Simulation summary

Na₆Ru₃O₁₀ (P1, triclinic)
functional: r²SCAN
largest local moment: 1.38 μ_B
saturation magnetization: 0.00 T
energy of the lowest non-ferromagnetic order relative to the ferromagnetic state: -40.5 meV per magnetic atom

BaCoSe₂ (C2/c, monoclinic)
functional: r2SCAN+rVV10
largest local moment: 2.16 μ_B
saturation magnetization: 0.00 T
energy of the lowest non-ferromagnetic order relative to the ferromagnetic state: -125 meV per magnetic atom

chromium(III) oxide chloride (Pmmn, orthorhombic)
functional: r2SCAN+U
remark: the magnetic order is undecided
largest local moment: 2.47 μ_B
saturation magnetization: 0.70 T
energy of the lowest non-ferromagnetic order relative to the ferromagnetic state: 0.0 meV per magnetic atom

Ni2MnIn (Fm-3m)
functional: r²SCAN
largest local moment: 3.85 μ_B
saturation magnetization: 1.03 T
absolute DOS spin polarization at EF: 58 %
energy of the lowest non-ferromagnetic order relative to the ferromagnetic state: 31.4 meV per magnetic atom
measured: ordered moment 3.7 μB (for Mn, 15 K, XMCD), saturation moment per atom 1.028 μB (5 K, SQUID magnetometry)